CsCl-type AlIr, under 3 GPa pressure by PET-OMat-S (machine-learned potential) → atomic volume 13.5 Å³/atom
4H-carborundum, initial structure: P63mc by DFT-PBEsol → calculated minimum direct band gap 3.235 eV [observed: SiC (cubic, F-43m): smallest direct gap 6.0 eV (300 K)]
K4HBr3 (space group P4/mmm) by DFT-PBEsol → bulk modulus B 15 GPa
magnesium monoxide, 2D form by DFT-PBEsol → CBM depth below vacuum 1.98 eV
NbMoRuCo (space group Pmmm), +1% biaxial strain in the (100) plane, other dimensions held by DFT (r2SCAN) → mean density of states in a window of roughly ±0.2 eV centred on EF 1.015 states/eV per atom, average Fermi velocity 4.645 10⁵ m/s
CuO2Zn (space group P4/nmm) by DFT-PBE (remark: doubtful: it includes the strain energy of another functional's geometry) → heat of formation -0.71 eV atom⁻¹
NiPt (space group P-6m2), +3.6% uniaxial deformation along [0001], cell otherwise fixed by vdW-DF-C09 (remark: doubtful) → strain energy 19.18 meV atom⁻¹
GdFeO3-type barium zirconium trisulfide by PET-OMAD-S (machine-learned potential) → atomic volume 23.7 Å³/atom
GaIn2Se4, 2D form by PBE+D3(BJ) (remark: doubtful) → work function 4.08 eV
InN (space group F-43m) by DFT-PBE (remark: without LO-TO splitting) → highest optical phonon frequency at Γ 436 cm⁻¹ [observed: InN (F-43m): highest zone-centre phonon 457 cm⁻¹ (film, Raman scattering)]
CdCu3O4 (space group Pm), +2.4% biaxial strain in the (001) plane by DFT-PBEsol → distance from O to its farthest first-shell neighbor 2.192 Å, out-of-plane strain normal to (001) -3.553 %
CoNiSi4 (space group P4/mmm), +1.5% biaxial strain in the (001) plane by SevenNet-0 (machine-learned potential) → atomic volume 13.2 Å³/atom
HfN2OTi2 (space group I4mm) by DFT-PBEsol → atomic volume 10.2 Å³/atom
HfOs (space group Pm-3m) by DFT-PBEsol → mean density of states in a window of roughly ±0.2 eV centred on EF 0.178 states/eV per atom
manganese monotelluride (space group Cmcm), +2.4% uniaxial deformation along [010], cell otherwise fixed by rev-vdW-DF2 → net spin moment 0.00 Bohr magnetons per atom
Ir2TaTi (space group P4/mmm) by DFT-PBE (remark: doubtful: it includes the strain energy of another functional's geometry) → heat of formation -0.72 eV atom⁻¹
HgSe2Te2Zn3 (space group Pmm2), (001) biaxial strain, ε∥ = +1%, ε⊥ = 0 by HSE06@PBE → calculated minimum direct band gap 1.043 eV
Pb3F5Br (space group Cmc21), at 4.5 GPa by HSE06@PBE → calculated minimum direct band gap 4.809 eV
zinc-blende ZnO by WC → heat of formation -1.55 eV atom⁻¹ [observed: ZnO (hexagonal, P63mc): formation enthalpy -348 kJ/mol (293 K)]
tungsten sulfide selenide (space group P-3m1), uniaxial strain ε = +2.4% along [1-100] by PBE+D3(BJ) → average strain perpendicular to the loading direction -0.388 %
Hg4MgS5 (space group I-4), uniaxial strain ε = -1.5% along [110] by DFT (r2SCAN) → atomic volume 25.3 Å³/atom
AgBrClNa (space group R3m) by DFT-PBE → average electron effective mass 0.31 m_0
SnGeSi4N8 (space group Pm), -2% biaxial strain in the (001) plane by GFN1-xTB (tight binding) → atomic volume 11.5 Å³/atom
Cd2O6SnTi (space group R3), biaxially strained by +2% in the (0001) plane by DFT-PBEsol → strain energy 8.981 meV atom⁻¹, half-trace of the in-plane stress tensor (compression negative) 5.968 GPa